rock-salt NaCl in Fm-3m by LDA (remark: without LO-TO splitting) -> highest phonon wavenumber at q = 0 (without LO–TO splitting) 189 1/cm [experiment: NaCl (Fm-3m): highest zone-centre phonon 164 cm⁻¹ (film, far-infrared transmission)]
ScGaAlInO6 in R3, +1.5% uniaxial strain along [0001], other dimensions held by SevenNet-0+D3(BJ) (machine-learned potential) (remark: without LO-TO splitting) -> highest phonon wavenumber at q = 0 (without LO–TO splitting) 646 1/cm